Calculated properties

HSE gives the (11-20) surface of InSn2Te3 [P-3m1] (4.4 Å film) an electron work function of 4.1 eV.

PBE0@PBE predicts that a nanosheet of 2H-cadmium iodide [P-3m1] (4 layers) has a conduction band minimum below the vacuum level of 3.3 eV.

GGA-PBEsol predicts that Gd substituting for Ti in γ-TiAl [P4/mmm] (1 in 16) has an a-axis lattice constant of 2.823 Å, a lattice parameter c of 4.056 Å, an average nearest-neighbor distance at the 12-coordinate dopant site of 2.924 Å and a relative change in mean atomic volume of 2.479 %.

Experiment gives undoped ScCuO2 (3-layer polytype, R-3m) an optical gap of 3.88 eV (powder, UV-vis absorption spectra). HSE predicts that the point defect Ag_Cu in rhombohedral ScCuO2 (1 in 7) has a theoretical max. energy gap near EF of 3.691 eV and a theoretical HOMO-LUMO gap of 3.691 eV.

SOGGA predicts that the point defect P_O (next to 2 Sc and 2 Y) in YSc2O4 [Cmcm] (1 in 24) (remark: doubtful: it includes the strain energy of another functional's geometry) has a substitution energy E_sub of 5.4 eV.

SevenNet-l3i5 (machine-learned potential) gives La4YSe5 [I4/m] an elastic stiffness constant C44 of 11.23 GPa, a VRH Poisson's ratio of 0.331, a longitudinal sound speed in the polycrystalline material of 4.222 km s⁻¹, a vt (polycrystal) of 2.123 km s⁻¹ and a θD from the mean sound velocity of 234.5 K.

r²SCAN predicts that the point defect Y_Zr in rock-salt zirconium nitride [Fm-3m] (1 in 16) has an electronic density of states near the Fermi level (within about 0.4 eV) of 0.309 states/eV per atom.

HISS gives a (11-20)-oriented surface of RbSnInCl6 [P312] (3.5 Å film) a theoretical VBM–CBM gap of 4.3 eV.

r²SCAN gives the (10-10) surface of Fe6Ge2P [P-62m] (5.5 Å film) an electronic density of states near the Fermi level (within about 0.2 eV) of 0.626 states/eV per atom, a spin polarization ratio near the Fermi energy of -31.88 % and a maximum spin magnetic moment on a single atom of 2.957 μ_B.

GGA-PBEsol predicts that AuAg2In [I4/mmm] has an elastic stiffness constant C13 of 100.9 GPa, an elastic stiffness constant C33 of 135.7 GPa, an elastic stiffness constant C44 of 38.31 GPa and a VRH Poisson's ratio of 0.392.

HSE gives the (0001) surface of Mg2RuIn [P63/mmc] (16.7 Å film) a theoretical VBM–CBM gap of 0.0 eV.

HSE gives the point defect V_Zr (q = 0) (site 2 of 2) in Zr2TiRuN4 [P2_1/m] (32-atom cell, from the pure elements) (remark: doubtful: it includes the strain energy of another functional's geometry) an energy of formation of 3.7 eV.